Computed values

Formula  Symmetry  System  Method  Remark  Result  experiment
PbTaSe2  P-6m2  -  r²SCAN, from the optical spectrum  -  conduction-electron plasma energy 4.45 eV  -
NaAlF₄ (sodium aluminum tetrafluoride)  Cmcm, no. 63  -  DFT-r2SCAN  -  net spin moment 0.00 Bohr magnetons per atom  -
RbIrS₂  R3̄m, no. 166  -  r²SCAN+rVV10  -  density ρ 6.84 g/cm^3; cohesive energy 4.50 eV per atom  -
NaSrBrCl2  P63mc  -  DFT-PBEsol  -  density ρ 2.88 g/cm^3  -
TiNb2  Fmmm  -  DFT-r2SCAN  -  formation energy per atom 0.03 eV per atom  -
demicheleite-(Cl) (bismuth sulfide chloride)  -  -  r²SCAN+rVV10 with independent particles and r²SCAN+rVV10's gap, where absorption reaches 1 per μm  by direct transitions alone, 0.41 eV above the indirect gap  photon energy at which the absorption coefficient reaches 1 μm⁻¹ 2.53 eV  -
Rb2Ba2O3  I213  -  DFT-r2SCAN  -  net spin moment 0.00 Bohr magnetons per atom  -
TiReTc  Cmcm  wavelength: 633, thickness: 10  PBEsol, for the best-conducting or the mean polarisation  above a zero of ε1 at 1.04 eV that is too damped to count  ħω_p of the lowest plasmon (most conductive polarisation or polarisation average) 15.61 eV  -
SrGa₃Ge  I4mm, no. 107  -  DFT-PBEsol  -  formation energy per atom -0.40 eV per atom  -
Nb₂MoSn  P4₂/mmc, no. 131  -  DFT-r2SCAN  -  net spin moment 0.00 Bohr magnetons per atom  -
Li₂RhSi₂  I4₁/amd, no. 141  -  DFT-r2SCAN  -  mean atomic volume 14.1 Å^3/atom  -
MgNiTi2O6  R3  -  r²SCAN+U  -  mean atomic volume 10.2 Å^3/atom  -
Na₂PdH₃  Immm, no. 71  -  r²SCAN with the coupling to phonons  -  electronic specific heat coefficient γ calculated with r2SCAN 2.16 mJ/(mol K²)  -
SnTe (tin monotelluride)  Cmcm, no. 63  -  r²SCAN+rVV10  -  calculated band gap 0.00 eV  SnTe (rock salt, Fm-3m): band gap 0.18 eV
LiNiP  P4/nmm, no. 129  -  DFT-r2SCAN  -  unscreened plasma frequency ωp from the r²SCAN functional 5.25 eV; line resistivity at 8 nm linewidth and 300 K (square cross-section, r2SCAN) 33.8 micro-ohm cm; ρph(77 K) from Ziman's formula with r2SCAN 4.89 micro-ohm cm; phonon-limited temperature coefficient of resistivity α (r2SCAN, 300 K) 0.37 % per K; τ_Drude (300 K, r2SCAN) 5.4 fs; ratio of the largest to the smallest principal resistivity 2.25  -
ZrI₂ (zirconium(II) iodide)  P6₃/mmc, no. 194  -  HSE06+D3  -  ion-clamped dielectric constant 11.60; lowest zone-center optical phonon frequency 25 cm^-1; highest Γ-point phonon frequency including LO–TO splitting 250 cm^-1  -